| Formula | Symmetry | System | Functional | Result | experimental value |
|---|---|---|---|---|---|
| platinum disulphide (PtS₂) | - | 2D sheet, two layers, turned 180°, S over a deeper S | PBE+D3(BJ) | lattice constant a 3.543 Å; mean distance to the nearest neighbour 2.388 Å; height between the outermost atoms 7.622 Å; spacing of the two layers' centres 5.149 Å | - |
| fcc Ca | Fm-3m | - | PBEsol | lattice constant a 5.456 Å; density 1.639 g/cm³; mean distance to the nearest neighbour 3.858 Å; mean distance from Ca to its 12 nearest neighbours 3.858 Å | a = 5.57 Å (fcc, 298 K), density = 1.55 g/cm³ (α, 300 K) |
| LaCuSn | P63/mmc | - | PBEsol | lattice constant a 4.533 Å; lattice constant c 8.118 Å; density 7.383 g/cm³; mean distance to the nearest neighbour 2.849 Å; mean distance from La to its 12 nearest neighbours 3.312 Å | a = 4.583, c = 8.173 Å (powder and single-crystal XRD) |
| orthorhombic titanium orthosilicate (TiSiO₄) | Cmmm, orthorhombic | - | PBE | lattice constant a 6.307 Å; lattice constant b 6.371 Å; lattice constant c 2.812 Å; density 4.113 g/cm³; mean distance to the nearest neighbour 1.845 Å; mean distance from Ti to its 6 nearest neighbours 1.960 Å | - |
| CoNiCu2 | P4mm | - | PBE | lattice constant a 2.520 Å; lattice constant c 7.191 Å; density 8.895 g/cm³; mean distance to the nearest neighbour 2.482 Å; mean distance from Ni to its 12 nearest neighbours 2.504 Å | - |
| SbGaSe2Te | - | sheet, two layers, turned 180°, Se over Se | PBE+D3(BJ) | lattice constant a 3.924 Å; mean distance to the nearest neighbour 2.762 Å; height between the outermost atoms 16.16 Å; spacing of the two layers' centres 9.531 Å | - |
| ZrSeTe | - | 2D sheet, two layers, turned 180°, Se over Se | PBE+D3(BJ) | lattice constant a 3.819 Å; mean distance to the nearest neighbour 2.754 Å; height between the outermost atoms 9.933 Å; spacing of the two layers' centres 6.516 Å | - |
| cobaltous iodide (CoI₂) | - | 2D sheet, two layers, parallel, I over I | rev-vdW-DF2 | lattice constant a 3.828 Å; mean distance to the nearest neighbour 2.647 Å; height between the outermost atoms 9.833 Å; spacing of the two layers' centres 6.919 Å | - |
| monoclinic Co₂Sb₂PS | Pm, monoclinic | - | PBEsol | lattice constant a 4.851 Å; lattice constant b 3.440 Å; lattice constant c 5.835 Å; density 7.238 g/cm³; mean distance to the nearest neighbour 2.305 Å; β of the conventional cell 90.38 ° | - |
| Cr2S2Se | - | sheet, two layers, turned 180°, S over Cr | PBE+D3(BJ) | lattice constant a 3.407 Å; mean distance to the nearest neighbour 2.246 Å; height between the outermost atoms 16.25 Å; spacing of the two layers' centres 9.552 Å | - |
| trigonal ZrSnS₂Se₂ | P3m1, trigonal | - | PBE+D3(BJ) | lattice constant a 3.718 Å; lattice constant c 11.81 Å; density 5.076 g/cm³; mean distance to the nearest neighbour 2.619 Å; mean distance from Se to its 3 nearest neighbours 2.695 Å | - |
| CdSc2Se4 | - | sheet, two layers, parallel, Se over Se | PBE+D3(BJ) | lattice constant a 4.145 Å; mean distance to the nearest neighbour 2.554 Å; height between the outermost atoms 23.61 Å; spacing of the two layers' centres 13.69 Å | - |
| GeBi₂SeTe₃ | - | 2D sheet, two layers, parallel, Se over Bi | rVV10 | lattice constant a 4.324 Å; mean distance to the nearest neighbour 3.017 Å; height between the outermost atoms 25.79 Å; spacing of the two layers' centres 14.42 Å | - |
| cobaltous bromide (CoBr₂) | - | 2D sheet | rev-vdW-DF2 | lattice constant a 3.680 Å; mean distance to the nearest neighbour 2.567 Å; height between the outermost atoms 2.880 Å | - |
| hexagonal MgCu₂Sn | P6₃/mmc, hexagonal | - | PBE | lattice constant a 4.495 Å; lattice constant c 7.757 Å; density 6.610 g/cm³; mean distance to the nearest neighbour 2.568 Å; mean distance from Sn to its 14 nearest neighbours 2.998 Å | - |
| cadmium diiodide (CdI₂) | - | 2D sheet, two layers, parallel, I over a deeper I | PBE+D3(BJ) | lattice constant a 4.241 Å; mean distance to the nearest neighbour 3.003 Å; height between the outermost atoms 10.34 Å; spacing of the two layers' centres 6.862 Å | - |
| Bi2SeTe2 | - | sheet, two layers, parallel, Te over Se | PBE+D3(BJ) | lattice constant a 4.277 Å; mean distance to the nearest neighbour 3.051 Å; height between the outermost atoms 17.18 Å; spacing of the two layers' centres 9.938 Å | - |
| monoclinic HfSeTe | C2/m, monoclinic | - | PBE+D3(BJ) | lattice constant a 14.24 Å; lattice constant b 3.805 Å; lattice constant c 6.589 Å; density 7.958 g/cm³; mean distance to the nearest neighbour 2.733 Å; β of the conventional cell 115.8 ° | - |
| face-centered cubic aluminium | - | - | PBEsol | lattice constant a 4.016 Å; density 2.768 g/cm³; mean distance to the nearest neighbour 2.839 Å; mean distance from Al to its 12 nearest neighbours 2.839 Å | a = 4.049 Å (fcc), density = 2.7 g/cm³ (cubic, 293 K) |
| indium(II) sulfide (InS) | - | 2D sheet, two layers, turned 180°, S over In | PBE+D3(BJ) | lattice constant a 3.863 Å; mean distance to the nearest neighbour 2.529 Å; height between the outermost atoms 13.28 Å; spacing of the two layers' centres 8.106 Å | - |
| Bi2Te3 | - | sheet, two layers, parallel, Te over Te | PBE+D3(BJ) | lattice constant a 4.336 Å; mean distance to the nearest neighbour 3.089 Å; height between the outermost atoms 18.88 Å; spacing of the two layers' centres 11.30 Å | - |
| cadmium dichloride (CdCl₂) | - | 2D sheet | PBE+D3(BJ) | lattice constant a 3.846 Å; mean distance to the nearest neighbour 2.656 Å; height between the outermost atoms 2.914 Å | - |
| NaBiTe2 | I41/amd | - | r2SCAN | lattice constant a 6.313 Å; lattice constant c 13.03 Å; density 6.230 g/cm³; mean distance to the nearest neighbour 3.139 Å; mean distance from Na to its 6 nearest neighbours 3.234 Å | - |
| orthorhombic TiTaSiGe | Pmm2, orthorhombic | - | PBE | lattice constant a 2.970 Å; lattice constant b 4.204 Å; lattice constant c 5.156 Å; density 8.500 g/cm³; mean distance to the nearest neighbour 2.696 Å; mean distance from Ta to its 12 nearest neighbours 2.853 Å | - |
| ordered InSe₀.₅S₀.₅ | - | 2D sheet, two layers, parallel, Se over S | PBE+D3(BJ) | lattice constant a 3.933 Å; mean distance to the nearest neighbour 2.593 Å; height between the outermost atoms 14.22 Å; spacing of the two layers' centres 8.937 Å | - |
| trigonal ordered PbGe₀.₅Sn₀.₅ | P3m1, trigonal | - | r2SCAN | lattice constant a 4.607 Å; lattice constant c 7.647 Å; density 7.157 g/cm³; mean distance to the nearest neighbour 2.755 Å; mean distance from Ge to its 4 nearest neighbours 2.766 Å | - |
| tetragonal ordered GaP₀.₅Sb₀.₅ | P4̄m2, tetragonal | - | PBE | lattice constant a 4.138 Å; lattice constant c 5.879 Å; density 4.820 g/cm³; mean distance to the nearest neighbour 2.496 Å; mean distance from P to its 4 nearest neighbours 2.451 Å | - |
| InGaSSe | - | sheet, two layers, turned 180°, Se over S | PBE+D3(BJ) | lattice constant a 3.799 Å; mean distance to the nearest neighbour 2.513 Å; height between the outermost atoms 13.77 Å; spacing of the two layers' centres 8.712 Å | - |
| WSTe | - | 2D sheet, two layers, parallel, S over W | r2SCAN+D3(BJ) | lattice constant a 3.347 Å; mean distance to the nearest neighbour 2.523 Å; height between the outermost atoms 9.997 Å; spacing of the two layers' centres 6.628 Å | - |
| niobium(IV) sulfide (NbS₂) | - | 2D sheet, two layers, turned 180°, S over S | rev-vdW-DF2 | lattice constant a 3.323 Å; mean distance to the nearest neighbour 2.476 Å; height between the outermost atoms 9.656 Å; spacing of the two layers' centres 6.519 Å | - |
| Cd₂AsBr | - | 2D sheet, two layers, turned 180°, Cd over Cd | PBE+D3(BJ) | lattice constant a 4.455 Å; mean distance to the nearest neighbour 2.644 Å; height between the outermost atoms 11.37 Å; spacing of the two layers' centres 7.506 Å | - |
| ordered AlSe₀.₅S₀.₅ | - | 2D sheet, two layers, turned 180°, Se over S | PBE+D3(BJ) | lattice constant a 3.636 Å; mean distance to the nearest neighbour 2.385 Å; height between the outermost atoms 13.41 Å; spacing of the two layers' centres 8.579 Å | - |